Calculated properties

crystal  space group  case  experimental value  method  remark  result
Fe5Co  Amm2, #38  uniaxial [100] strain of +0.8%  -  PBEsol  doubtful  volume 9.9 A^3/atom
Sn2TiO6  P-31m, #162  P-31m-ordered, unlike-pair fraction 33%  -  r2SCAN  -  formation energy per atom -2.30 eV/atom
AgIn3P2Te2  P-4m2  -  -  CAM-B3LYP  -  calculated energy gap 3.30 eV
tellurium (Te)  Pm-3m, #221  at a pressure of 1.5 GPa  Te (P3221) at ambient pressure: volume 33.77 Å³/atom (diffraction)  r²SCAN-L  -  volume 31.7 A^3/atom
YAlCO  R-3m  -  -  SCAN+rVV10  -  formation energy per atom -1.94 eV/atom
FeScSrBaO6  F-43m, #216  same cell size and shape as BaSrLaFeO6  -  HSE06  -  calculated energy gap 0.86 eV
antimony pentachloride (SbCl5)  P2_1/c, #14  -  -  r²SCAN+D3(BJ)  -  shortest Cl–neighbor distance in the first coordination shell 2.317 angstrom; maximum first-shell bond length around chlorine 2.610 angstrom
RhNiTi4  P4/mmm, #123  -3% (001) biaxial strain  -  r2SCAN  -  strain perpendicular to the (001) plane 4.012 %
MgZnGa2Al2O8  Imm2  -  -  HSE06  -  calculated energy gap 5.44 eV
Ga2Ir3Ta  P4/mmm, #123  at a pressure of 5 GPa  -  r2SCAN  -  volume 14.2 A^3/atom
SnKScS4  Imma, #74  -  -  HISS  doubtful  harmonic mean of the directional hole effective masses 1.476 m_e
TaTiPtSe6  Cm  at 2 GPa  -  r²SCAN+rVV10  -  maximum first-shell bond length around titanium 2.616 angstrom; dilatation ΔV/V -5.050 %
Mg2Ta2O7  C2/m  -  -  HSE06  -  calculated lowest direct bandgap 5.595 eV; harmonic mean of the directional hole effective masses 1.496 m_e; median photon energy of the optical transitions 10.44 eV
C6H8Cl6Cu2N4  P-1, #2  -1.6% (001) biaxial strain  -  r²SCAN+D3(BJ)  not the ground state; doubtful  harmonic mean of the directional hole effective masses 1.522 m_e
ordered Ga0.8Al0.2Sb  Cm, #8  -  -  LDA  -  formation energy per atom -0.15 eV/atom
CuSrSF  P4/nmm, #129  -  volume 16.94 Å³/atom (diffraction)  r2SCAN  -  volume 16.8 A^3/atom